Q: What does PW91 give for SnTa₃ in P6₃/mmc, #194?
A: The DOS near E_F (about ±0.2 eV) is 1.093 states/eV per atom.

Task: estimate the PBEsol result for GaAlAs2 in P3m1.
Answer: V/N 22.8 Å3/atom

Task: estimate the PBEsol result for NaAsSe₂ in R-3m, #166.
Answer: bulk modulus B_0 45 GPa

Q: What does PBEsol give for 39R-SiC in R3m (+1.5% biaxial strain in the (0001) plane)?
A: The theoretical direct band gap is 2.818 eV.
When unstrained SiC (3C, F-43m) is measured, the smallest direct gap is 6.0 eV (298 K).

Q: What does PBEsol give for AlCuSiO₄ in I2₁2₁2₁, #24 (under 3 GPa)?
A: The V/N is 10.7 Å3/atom.

Q: What does PET-OMat-S (machine-learned potential) give for ordered CoGe₁.₇₅Si₀.₂₅ in C2, #5 (uniaxial strain ε = +0.75% along [100])?
A: The strain energy per atom is 0.420 meV per atom and the longitudinal stress in uniaxial tension (+) or compression (−) is 1.239 GPa.

Task: estimate the r²SCAN result for CdCs₄AsP in R3m, #160.
Answer: m_e* 0.30 mₑ

Q: What does PBE give for HgBeS₂ in R3m, #160?
A: The m_e* is 0.14 mₑ.

Q: What does PBEsol give for Ge3As4 in P-43m?
A: The polycrystalline longitudinal elastic wave velocity v_l is 4.317 km/s, the transverse elastic wave velocity in the polycrystal is 2.447 km/s and the θ_D from the mean sound velocity is 283.6 K.

Q: What does SevenNet-0+D3(BJ) (machine-learned potential) give for PtHfS₄ in P2/m, #10 (-3.6% biaxial (100) strain at constant perpendicular cell length)?
A: The strain energy per atom is 27.13 meV per atom and the half-trace of the in-plane stress tensor (compression negative) is -7.077 GPa.

Q: What does r²SCAN give for Pb7S6Se in C2/m (remark: doubtful)?
A: The m_e* is 0.17 mₑ.

Task: estimate the PBEsol result for TiTa₂C₃ in P-3m1, #164 (uniaxial strain ε = -1.2% along [0001]).
Answer: DOS near E_F (about ±0.2 eV) 0.310 states/eV per atom

Task: estimate the PBEsol result for TaH2 in Fm-3m.
Answer: V/N 7.6 Å3/atom

Task: estimate the GFN1-xTB (tight binding) result for cubic diamond (C).
Answer: energy per atom referenced to the P63/mmc structure -215.0 meV per atom

Task: estimate the EAM (force field) result for Pb₃CuZr₅ in P6₃/mcm, #193 ((10-10) plane strained biaxially by +1%).
Answer: V/N 26.1 Å3/atom

Q: What does r²SCAN give for CrKCs₂O₃ in P2₁3, #198?
A: The largest single-site spin moment (m_max) is 2.690 Bohr magnetons.

Q: What does rigid-ion Morse (force field) give for BCT-ZnO?
A: The V/N is 12.1 Å3/atom.
In the lab, ZnO (P63mc) shows a volume of 11.90 Å³/atom (293 K, diffraction).

Q: What does PET-OMAD-S (machine-learned potential) give for MoNbN₂ in P6₃/mmc, #194 ((0001) plane strained biaxially by +3%)?
A: The V/N is 10.6 Å3/atom.

Task: estimate the PBEsol result for AlSc₅N₆ in C2/m, #12 (remark: doubtful: the gap is so narrow that the bands may be crossed or inverted).
Answer: theoretical direct band gap 1.131 eV

Task: estimate the CHGNet 0.3.0 (machine-learned potential) result for Co₃RuSi₄ in R3, #146 ((0001) plane strained biaxially by -0.75%).
Answer: V/N 11.4 Å3/atom

Task: estimate the PET-MAD-S 1.6 (machine-learned potential) result for hexagonal GaTe in P63/mmc (remark: doubtful: it includes the strain energy of another functional's geometry).
Answer: ΔH_f -0.46 eV/atom
In experiments on GaTe (C2/m), the formation enthalpy is -78.8 kJ/mol (298 K, calorimetry).

Task: estimate the r²SCAN+rVV10 result for ordered Hg₀.₅Zn₀.₅Se in R3m, #160 (remark: doubtful: it includes the strain energy of another functional's geometry).
Answer: energy per atom referenced to the P-3m1 structure -124.4 meV per atom

Q: What does PET-OMAD-S (machine-learned potential) give for wurtzite ZnSe in P6₃mc, #186?
A: The lowest Γ-point phonon frequency excluding acoustic modes (imaginary reported as negative) is 54.61 1/cm.

Task: estimate the Stillinger-Weber (force field) result for Hg₆SSe₃Te₂ in P3m1, #156.
Answer: V/N 29.3 Å3/atom

Q: What does PET-OMat-S (machine-learned potential) give for RuNb₂C in P6₃/mmc, #194 (remark: without LO-TO splitting)?
A: The top zone-centre optical mode is 624 1/cm.

Q: What does revPBE give for tetragonal AuCsCl₃ perovskite in I4/mmm, #139?
A: The theoretical direct band gap is 0.713 eV.

Task: estimate the PBEsol result for Al₃NAs₂ in I-4m2, #119.
Answer: ΔH_f -0.49 eV/atom

Q: What does PBE give for ordered Ge₀.₈₁₂₅Sn₀.₁₈₇₅ in Cm, #8?
A: The ΔH_f is 0.03 eV/atom.

Task: estimate the r²SCAN result for Ge₅Si in P-3m1, #164 ((0001) plane strained biaxially by -1%).
Answer: unit-cell edge length a 3.924 Å, cell parameter along the c axis 19.70 Å, density 4.948 g/cm3, mean NN distance 2.412 Å, minimum first-shell coordination distance d_min of Si 2.402 Å and d_max from Si to its first coordination shell 2.408 Å

Q: What does LAK give for AgBF₄ in Cmcm, #63?
A: The m_e* is 0.64 mₑ.

Task: estimate the r²SCAN result for rutile-type WO₂.
Answer: highest zone-center phonon frequency of the computed cell 730.3 1/cm

Q: What does PBE give for Sn₂Zn₃Ni₃ in Pmm2, #25 (uniaxial strain ε = -1% along [001])?
A: The d_max from Ni to its first coordination shell is 3.189 Å and the average transverse strain is 0.387 %.